Calculated properties

At the RPBE level, Al4 W1 (Cm) shows a magnetic moment of 0.00 Bohr magnetons per atom.
According to PET-MAD (a learned potential that was trained on r2SCAN), at its own relaxed structure and not DFT's, LuAu2 (I4/mmm) has an average volume per atom of 19.7 Å^3/atom.
At the RPBE level, skutterudite PrRu4P12 (remark: 4f moments left out) shows a magnetic moment of 0.00 Bohr magnetons per atom.
According to optB86b-vdW, Ge1 In2 Na2 Se6 (Cc) has a calculated energy gap of 1.30 eV. When it is measured, the band gap is 2.47 eV (powder, UV-vis-NIR diffuse reflectance).
According to r2SCAN+D3, C14 TiMn2 has an average volume per atom of 13.8 Å^3/atom. When it is measured, the volume is 13.38 Å³/atom (diffraction).
At the hybrid DFT (HSE06) level, Ga1 Li1 O2 (Pna21) shows an average volume per atom of 10.8 Å^3/atom. Experiment gives Ga1 Li1 O2 (Pna21) a volume of 10.75 Å³/atom (diffraction).
According to hybrid DFT (HSE06), ErPdSb (F-43m) has a modulus of elasticity in shear (isotropic) of 50.7 GPa, a polycrystalline elastic modulus E of 130 GPa, an aggregate Poisson's ratio of 0.281, a C11 of 157 GPa, a C12 of 69.7 GPa and a C13 of 69.7 GPa. As measured, ErPdSb (F-43m) has a Young's modulus of 123 GPa (half-Heusler, polycrystal, PEM).
At the MACE-MPA-0 (a learned potential that was trained on PBE), at its own relaxed structure and not DFT's level, Cr3Si-type Nb3Al shows a formation enthalpy of -0.21 eV atom⁻¹. When it is measured, the formation enthalpy is -77 kJ/mol (powder, 298 K, Knudsen effusion vapour pressure).
At the PET-OMAD, harmonic, on a structure that the potential relaxed and DFT didn't level, alpha-Ti3AlC2 (remark: without LO-TO splitting) shows an ω_max(Γ) of 668 1/cm. In the lab, it shows a highest zone-centre phonon of 663.2 cm⁻¹ (Raman scattering).
According to PBE0, monoclinic W18O49 has a cell parameter a of 14.026 Å, a b-axis length of 3.769 Å, a cell parameter along the c axis of 17.687 Å and a β angle of 110.58 degrees. As measured, W18O49 (P2/m) has a = 18.334, b = 3.786, c = 14.044 Å (diffraction structure determination, on the paper's own axes).
At the DFT (r2SCAN) level, B1 In2 O12 P3 (P63/m) shows an average volume per atom of 12.6 Å^3/atom. In experiments on B1 In2 O12 P3 (P63/m), the volume is 12.42 Å³/atom (293 K, diffraction).
According to diffusion Monte Carlo, orthorhombic BaI2 (Pnma) (on the r2SCAN+rVV10 structure) has an energy required to separate the solid into free neutral atoms of 3.77 eV atom⁻¹. Experimentally, it has a cohesive energy of 237 kcal/mol.
According to r2SCAN0, AlI3 (P21/c) has a calculated energy gap of 5.23 eV.
According to SCAN, α-Cr has a cell parameter a of 2.925 Å. As measured, it has a = 2.88 Å.
At the DFT (PBE) level, H4 Mg10 O18 Si3 (Pnn2) shows a C33 of 258 GPa, a C44 of 79.4 GPa and a C66 of 78.4 GPa.
At the HSE06, corrected for spin-orbit coupling level, Ba3 Ni1 O9 Ta2 (P-3m1) shows a formation enthalpy of -2.93 eV atom⁻¹.